First-principles data

- Ga1 Ir2 Ni1 (Fm-3m), Ir-site Fe, 1/16 substitution: DFT-r2SCAN energy of substitution -0.17 eV
- Ge1 Ni3 Pd2 Ru1 Si2 (Amm2): PET-OMat-S (machine-learned potential) formation energy -0.48 eV/atom
- S1 Se1 Ta1 (R3m), two-dimensional (2D) nanosheet, 2 ML: r2SCAN+D3(BJ) (remark: doubtful) work function Φ 5.88 eV
- Si2 Ta1 (I4/mmm): PET-OMat-S (machine-learned potential) cell volume per atom 14.8 A^3/atom; vs measured: Si2 Ta1 (P6422): volume = 14.47 Å³/atom (diffraction)
- ordered CdSe0.75Te0.25 (Amm2), neutral vacant Cd site (next to 4 Se), 32-atom supercell, referenced to the pure elements: PET-OMat-S (machine-learned potential) formation energy 2.95 eV
- Al5 Ni4 Ru1(1 0 0) surface (C2/m), 17.8 Å slab: DFT-HSE06 work function Φ 4.29 eV
- Au1 H2 Li1(10-10) surface (R-3m), 9.1 Å slab: DFT-HSE06 calculated band gap E_g 0.82 eV
- Bi1 In1 Mg1 (Pnma), neutral antisite Bi on the In sublattice, 24-atom supercell, referenced to the pure elements: PET-OMAD-S (machine-learned potential) formation energy 0.52 eV
- CaMg2AsSb (P3m1), (11-20) surface, 9.0 Å film: DFT-HSE06 ionisation energy 4.72 eV
- Ba1 Bi1 Li1(1 0 0) surface (P4/nmm), 12.4 Å slab: WC CBM depth below vacuum 1.57 eV
- C1 Hf3 N5 Zr3 (Pmm2), N-site As (site 3 of 5), 1/10 substitution: OFR2 density of states within about 0.4 eV of the Fermi energy 0.297 states/eV per atom
- rock salt AgF (Fm-3m): DFT-PBEsol formation energy -0.82 eV/atom; vs measured: formation enthalpy = -48.5 kcal/mol, or -1.05 eV/atom (NaCl type, 298 K)